DFT results

At the rev-vdW-DF2 level, Al2PSb [P-4m2] (+1.2% axial strain in the [100] direction) (remark: without LO-TO splitting) shows a top zone-centre optical mode of 372 1/cm.
According to Stillinger-Weber (force field), Cd2SSe [P3m1] (at 0.5 GPa) (remark: without LO-TO splitting) has a top zone-centre optical mode of 366 1/cm.
At the PBEsol level, CuYTe2 [P3m1] ((10-10) plane strained biaxially by +2.4%) (remark: without LO-TO splitting) shows a top zone-centre optical mode of 179 1/cm.
According to PBE, Zn2SSe [P-4m2] (remark: without LO-TO splitting) has a top zone-centre optical mode of 270 1/cm.
According to PET-OMat-S (machine-learned potential), RuWHf2N4 [Pmmm] (remark: without LO-TO splitting) has a top zone-centre optical mode of 591 1/cm.
According to MACE-MPA-0 (machine-learned potential), WMoZr2Si8 [C222] (remark: without LO-TO splitting) has a top zone-centre optical mode of 371 1/cm.
According to PET-OMat-S (machine-learned potential), ZnHgSe2 [R3m] (remark: without LO-TO splitting) has a top zone-centre optical mode of 194 1/cm.
When ScN (Fm-3m) is measured, the highest zone-centre phonon is 340.7 cm⁻¹ (film, spectroscopic ellipsometry). At the PBEsol level, rock-salt ScN [Fm-3m] (remark: without LO-TO splitting) shows a top zone-centre optical mode of 304 1/cm.
According to LDA, B2 YZn [Pm-3m] (remark: without LO-TO splitting) has a top zone-centre optical mode of 147 1/cm.
At the LDA level, ZnCdSSe [P3m1] (2 GPa) (remark: without LO-TO splitting) shows a top zone-centre optical mode of 358 1/cm.
At the PET-MAD-S 1.6 (machine-learned potential) level, BaCaH4 [P-6m2] (remark: without LO-TO splitting) shows a top zone-centre optical mode of 1203 1/cm.
According to PET-MAD-S 1.6 (machine-learned potential), Al5P4Sb [Imm2] (remark: without LO-TO splitting) has a top zone-centre optical mode of 441 1/cm.
According to PET-OMAD-S (machine-learned potential), Al2GaSc2N5 [R3m] (remark: without LO-TO splitting) has a top zone-centre optical mode of 775 1/cm.
At the PBEsol level, ZnSnTe2 [P-4m2] (remark: without LO-TO splitting) shows a top zone-centre optical mode of 160 1/cm.
At the SevenNet-0+D3(BJ) (machine-learned potential) level, HfZrO4 [I41/a] (remark: without LO-TO splitting) shows a top zone-centre optical mode of 683 1/cm.
At the PET-OMat-S (machine-learned potential) level, Ge7Si5 [P3m1] (remark: without LO-TO splitting) shows a top zone-centre optical mode of 464 1/cm.
At the LDA level, Al2Co [Cmmm] (remark: without LO-TO splitting) shows a top zone-centre optical mode of 479 1/cm.
At the GFN1-xTB (tight binding) level, AlGa3As3Sb [Amm2] (remark: without LO-TO splitting) shows a top zone-centre optical mode of 292 1/cm.
According to PBE, NbCuO3 [R3c] (remark: without LO-TO splitting) has a top zone-centre optical mode of 774 1/cm.
According to MACE-MPA-0 (machine-learned potential), PbMgLi2 [P63/mmc] (remark: without LO-TO splitting) has a top zone-centre optical mode of 352 1/cm.
According to PET-OMAD-S (machine-learned potential), YSi3 [Pm-3m] (10 GPa) (remark: without LO-TO splitting) has a top zone-centre optical mode of 342 1/cm.
According to SevenNet-l3i5 (machine-learned potential), Ga4Al2N3P3 [P3m1] (remark: without LO-TO splitting) has a top zone-centre optical mode of 585 1/cm.
At the PBEsol level, Al2YLuO6 [Imm2] (remark: without LO-TO splitting) shows a top zone-centre optical mode of 755 1/cm.
Experimentally, unstrained HgS (cinnabar, P3121) has a highest zone-centre phonon of 347.6 cm⁻¹ (powder, Raman spectroscopy). At the PET-MAD-S 1.6+D3(BJ) (machine-learned potential) level, cinnabar (HgS) [P3221] (-2.25% biaxial strain in the (10-10) plane, other dimensions held) (remark: without LO-TO splitting) shows a top zone-centre optical mode of 340 1/cm.
As measured, InAs (P63mc) has a highest zone-centre phonon of 217.2 cm⁻¹ (nanostructure, 78 K, Raman scattering). According to PBE, wurtzite indium monoarsenide (remark: without LO-TO splitting) has a top zone-centre optical mode of 201 1/cm.
According to PET-OMAD-S (machine-learned potential), Ag4In2Cl5Br [P3m1] (remark: without LO-TO splitting) has a top zone-centre optical mode of 206 1/cm.
In the lab, GaSb (F-43m) shows a highest zone-centre phonon of 226 cm⁻¹ (by Raman scattering, on a bulk sample). At the LDA level, wurtzite gallium(III) antimonide [P63mc] (remark: without LO-TO splitting) shows a top zone-centre optical mode of 231 1/cm.
At the PET-MAD-S 1.6 (machine-learned potential) level, B3N2P [Imm2] (remark: without LO-TO splitting) shows a top zone-centre optical mode of 1043 1/cm.
At the SevenNet-0 (machine-learned potential) level, Al2CoCu [Fm-3m] (at the lattice parameters of IrCoAl2) (remark: without LO-TO splitting) shows a top zone-centre optical mode of 225 1/cm.
According to PBEsol, Al3P2As [P3m1] (+1.5% biaxial strain in the (10-10) plane) (remark: without LO-TO splitting) has a top zone-centre optical mode of 421 1/cm.
At the MACE-MPA-0 (machine-learned potential) level, GaCu2InO4 [P2/m] (remark: without LO-TO splitting) shows a top zone-centre optical mode of 626 1/cm.
According to WC, a two-dimensional (2D) nanosheet of GeBi2Te4 (remark: without LO-TO splitting) has a top zone-centre optical mode of 163 1/cm.